DFT results

According to GFN1-xTB (tight binding), a 2D slab of W2Se3S (under an in-plane biaxial strain of +2.4%) has an energy relative to the unstrained structure of 13.44 meV/atom and an average in-plane stress (tensile positive) of 2.779 N/m. At the DFT (PBE) level, HfGeSi2O8 (Pmmm) shows a mh* (harmonic average over directions) of 1.766 m_0. At the HSE06@PBE level, In2AlGaO6 (R3) (+1% (0001) biaxial strain) shows a calculated minimum direct band gap of 3.667 eV. At the SevenNet-0 (machine-learned potential) level, alpha-Ta2C (P-3m1) ((0001) in-plane biaxial strain of +2%, no out-of-plane cell relaxation) shows a lowest zone-center optical phonon frequency (negative if imaginary) of 117.7 cm⁻¹. According to DFT (r2SCAN), Cs3YBr6 (Fm-3m) (at 6 GPa) has a volume of 37 Å^3/atom. At the DFT (PBE) level, SiSn (P3m1) ((0001) in-plane biaxial strain of -1.5%, no out-of-plane cell relaxation) shows a calculated minimum direct band gap of 0.370 eV. According to DFT (PBEsol), ScCoSi (Pnma) (under uniaxial strain of -2.25% in the [100] direction, other dimensions fixed) has an energy relative to the unstrained structure of 5.781 meV/atom and a tension-positive uniaxial stress of -5.854 GPa. At the DFT (r2SCAN) level, Zr2Rh (I4/mcm) (-1.5% (001) biaxial strain) shows a relative change in the (001) interplanar spacing of 1.632 %. At the DFT (PBE) level, TiNbN2 (P321) shows a DOS near EF (about ±0.4 eV) of 0.406 states/eV per atom. According to DFT-LDA, Hg6SSe5 (Cm) has a ΔHf of -0.2 eV atom⁻¹. According to DFT (PBE), CrFeCo4Ge2 (R-3m) (+2% (0001) biaxial strain) (remark: doubtful: the average over energy may be far from the value at the Fermi level itself, and can even change the other way) has a DOS near EF (about ±0.2 eV) of 0.387 states/eV per atom and a spin polarization ratio near the Fermi energy of 63.12 %. At the MS2 level, a sheet of Ti2SSe3 shows an electron work function of 5.4 eV. According to DFT (r2SCAN), Sr2SnS4 (Ama2) (+1% uniaxial strain along [100]) has a unit-cell parameter a of 10.15 angstrom, a lattice parameter b of 10.39 angstrom, a lattice parameter c of 7.283 angstrom, a density of 3.650 g cm⁻³, an average nearest-neighbor distance of 2.549 angstrom and a shortest center-to-vertex distance in the S coordination polyhedron of 2.393 angstrom. Experimentally, Sr2SnS4 (Ama2) has a = 9.977, b = 10.311, c = 7.243 Å (powder X-ray diffraction, on the paper's own axes). Experimentally, unstrained Sr2SnS4 (orthorhombic) has a density of 3.76 g/cm³ (X-ray density). At the DFT (PBEsol) level, CoAg2Cu (P2/m) (-0.8% (010) biaxial strain) shows a largest Co–ligand distance in the first coordination shell of 2.719 angstrom. According to DFT (PBE), Hf2NbO6 (P-3m1) has a DOS near EF (about ±0.2 eV) of 0.685 states/eV per atom. According to HSE06@PBE, Cd3HgZn2S6 (Cm) has a calculated bandgap of 1.9 eV. According to DFT (PBE), Sn3C3Si2 (P3m1) has a volume of 17 Å^3/atom. At the DFT (PBEsol) level, Sn3C2Ge (P3m1) (under 2 GPa) shows a unit-cell parameter a of 3.686 angstrom, a lattice parameter c of 9.680 angstrom, a density of 6.600 g cm⁻³, an average nearest-neighbor distance of 2.248 angstrom and an average distance from the Sn site to its first coordination shell of 2.216 angstrom. At the MACE-MPA-0 (machine-learned potential) level, HgIn2As2Br2 (C2) (remark: doubtful: it relaxed to a cell whose proportions differ from the given one's by over 8%) shows a volume of 34 Å^3/atom. At the DFT-LDA level, ScCu2InO4 (C2/m) (-4.5% (010) biaxial strain) shows an energy relative to the unstrained structure of 53.39 meV/atom and a mean in-plane stress σ∥ (positive = tensile) of -15.02 GPa. According to DFT (PBE), a sheet of Re3S4Se2 has a DOS near EF (about ±0.2 eV) of 0.409 states/eV per atom. At the PBE+U level, AuBiCr2O6 (R3) shows a largest atomic spin magnetic moment of 2.920 μ_B. According to GLLB-SC, Be2YN2Cl (P-6m2) (-0.8% (0001) biaxial strain) (remark: doubtful) has a mh* (harmonic average over directions) of 1.166 m_0. At the PET-MAD-S 1.6 (machine-learned potential) level, TaNbO5 (P21/m) (-3% biaxial strain in the (001) plane) shows an energy relative to the unstrained structure of 23.79 meV/atom and a mean in-plane stress σ∥ (positive = tensile) of -10.54 GPa.